Calculated properties

[r2SCAN shifted to the HSE06 gap] LiAgRhF₅ [C2/c, no. 15]: refractive index at long wavelengths = 1.69, electronic permittivity = 2.85, refractive index at 589 nm = 1.72, birefringence at long wavelengths = 0.059, birefringence at 589 nm = 0.087, Abbe number = 24
[r²SCAN] Mn₄GeC₂As [P-6m2, no. 187]: mean Bader charge (Mn) = 0.96 e, mean Bader charge (Ge) = -0.44 e, mean Bader charge (C) = -1.39 e, mean Bader charge (As) = -0.62 e
[r²SCAN] Ba₂YAlO₅ [P2₁/c, no. 14]: electrons per atom (filled shells, Ba 5p) = 5.9, band centre from the valence band top (filled shells, Ba 5p) = -10.64 eV, electrons per atom (filled shells, Y 4d) = 1.3, band centre from the valence band top (filled shells, Y 4d) = -1.91 eV, electrons per atom (filled shells, Al 3p) = 0.8, band centre from the valence band top (filled shells, Al 3p) = -2.46 eV
[r²SCAN] Sr2Pt4Ga3Bi [P-4m2]: electrons per atom (filled shells, Bi 6s) = 1.7, band centre from the Fermi level (filled shells, Bi 6s) = -11.48 eV, electrons per atom (filled shells, Bi 6p) = 3.4, band centre from the Fermi level (filled shells, Bi 6p) = -3.78 eV
[r²SCAN] Hg3PF6 [P-31m]: reflectance (450 nm) = 63 %, reflectance (550 nm) = 65 %, reflectance (633 nm) = 66 %, reflectance (650 nm) = 66 %
[HSE06] Ho₃NTe₃ [P2₁/c, no. 14] (remark: 4f levels left out): theoretical band gap = 1.73 eV
[r2SCAN+U] Na₄Ni₃Sb₂O₁₀ [C2/m, no. 12]: hole mass (along b) = 36 m_e
[r2SCAN+rVV10] Cs₂GeBr₂Cl₄ [I4/mmm, no. 139]: quadrupole coupling size (Ge) = 2.26 MHz, highest NQR line (Ge) = 0.377 MHz, field gradient Vzz (Br) = 43.4 ×10²¹ V/m², field gradient's asymmetry (Br) = 0.00, quadrupole coupling size (Br) = 324 MHz, highest NQR line (Br) = 162 MHz
[r²SCAN] CaLaSn₄ [Cmcm, no. 63]: quadrupole coupling size (La) = 16.1 MHz, highest NQR line (La) = 3.38 MHz
[r²SCAN] Ti₃Ga [Pmmn, no. 59]: magnetic moment = 0.00 μB per atom
[r²SCAN] RbKAu₂F₈ [I-4, no. 82]: formation energy = -1.93 eV per atom
[r²SCAN] Sr3Pd7Au2 [R-3m]: colour CIELAB (L*) = 80, colour CIELAB (a*) = 0.00, colour CIELAB (b*) = 6, colour CIELAB (C*) = 6
[r²SCAN] ScAu4 [I4/m]: bulk modulus = 144 GPa
[r²SCAN] La2Pd3AgSb4 [P-4m2]: electrons per atom (filled shells, La 5d) = 2.1, band centre from the Fermi level (filled shells, La 5d) = -2.56 eV, electrons per atom (filled shells, La 4f) = 0.2, band centre from the Fermi level (filled shells, La 4f) = -1.59 eV, electrons per atom (filled shells, Pd 4d) = 9.3, band centre from the Fermi level (filled shells, Pd 4d) = -3.55 eV
[r²SCAN] Ca₂Y [P-3m1, no. 164]: width of hyperbolic range = 0.00 eV, mean interband ε2 from 800 to 2500 nm = 29
[HSE06] CsRbK₂I₄ [P2/m, no. 10]: theoretical band gap = 4.92 eV
[r²SCAN] Sr₂Cu₄AsP₃ [P-4m2, no. 115]: reflectance (450 nm) = 36 %, reflectance (550 nm) = 25 %, reflectance (633 nm) = 36 %, reflectance (650 nm) = 39 %
[r2SCAN + SOC] Aurivillius-phase Bi₂W₂O₉ [Pbcn, no. 60]: valence spin splitting = 0.00 meV, valence spin splitting coefficient α = 0.00 eV Å, conduction spin splitting = 0.00 meV, conduction spin splitting coefficient α = 0.00 eV Å
[r²SCAN] Sr₂Sb₂O₂Se₃ [C2/m, no. 12]: electron mass (along b) = 0.16 m_e, electron mass (at 16° from the normal to the bc plane) = 0.39 m_e, electron mass (at 16° from c) = 5.4 m_e
[r²SCAN] Zr₂Ni₂Pd₂InAl [P-4m2, no. 115]: mean Bader basin volume (Zr) = 13.3 Å³, mean Bader basin volume (Ni) = 16.4 Å³, mean Bader basin volume (Pd) = 20.7 Å³, mean Bader basin volume (In) = 18.1 Å³, mean Bader basin volume (Al) = 9.6 Å³
[GW (G0W0 from r2SCAN)] Ag₂BiO₃ [Pnn2, no. 34]: theoretical least direct gap = 1.52 eV, quasiparticle weight at valence top = 0.72, quasiparticle weight at conduction bottom = 0.74, theoretical band gap with spin-orbit coupling = 1.48 eV, theoretical least direct gap with spin-orbit coupling = 1.48 eV; vs expt.: optical gap = 1.25 eV (roughly, at an unstated temperature, by spectroscopic ellipsometry, on a polycrystal)
[r²SCAN] NbCrIr2 [P4/mmm]: formation energy = -0.47 eV per atom
[r²SCAN] Zr₃Ni [Cmcm, no. 63]: states at the Fermi level per eV per atom of its element (Zr 4d) = 1.07, states at the Fermi level per eV per atom of its element (Ni 3d) = 0.44
[r²SCAN] V₄WRh [C2/m, no. 12]: mean Bader basin volume (V) = 11.2 Å³, mean Bader basin volume (W) = 18.5 Å³, mean Bader basin volume (Rh) = 18.7 Å³
[r²SCAN] Sc₃NSe [Cmcm, no. 63]: formation energy = -1.55 eV per atom
[r²SCAN] WRu₅Si₄ [P4/mmm, no. 123]: resistivity times mean free path along worst axis = 31.5 ×10⁻¹⁶ Ω m²
[r2SCAN+rVV10] RbReCl₄ [Cmcm, no. 63]: volume = 25.7 Å³ per atom
[r²SCAN] ordered Ta₃Ga₀.₅Al₀.₅ [R-3, no. 148]: field gradient Vzz (Ta) = 18.5 ×10²¹ V/m², field gradient's asymmetry (Ta) = 0.54, quadrupole coupling size (Ta) = 1420 MHz, highest NQR line (Ta) = 295 MHz, field gradient Vzz (Ga) = -0.77 ×10²¹ V/m², field gradient's asymmetry (Ga) = 0.00
[r2SCAN+rVV10] C₁₂H₁₈MoN₆O₃ [R-3, no. 148]: energy above hull = 179 meV/atom, cohesive energy = 4.72 eV/atom, density = 1.85 g/cm³
[r2SCAN + SOC] K₄NiP₂S₈ [P-1, no. 2]: valence spin splitting = 0.00 meV, valence spin splitting coefficient α = 0.00 eV Å, conduction spin splitting = 0.00 meV, conduction spin splitting coefficient α = 0.00 eV Å
[r²SCAN] Ag₂P₃ [C2/m, no. 12]: elastic constant (C44) = 35.6 GPa, elastic constant (C55) = 29.8 GPa, elastic constant (C66) = 4.0 GPa, elastic constant (C15) = -23.0 GPa, elastic constant (C25) = 3.4 GPa, elastic constant (C35) = -7.5 GPa
[r2SCAN+rVV10 shifted to the HSE06 gap] C₇H₄FeN₂O₆ [Pna2₁, no. 33]: refractive index at 589 nm (along a) = 1.62, refractive index at 589 nm (along b) = 1.49, refractive index at 589 nm (along c) = 1.76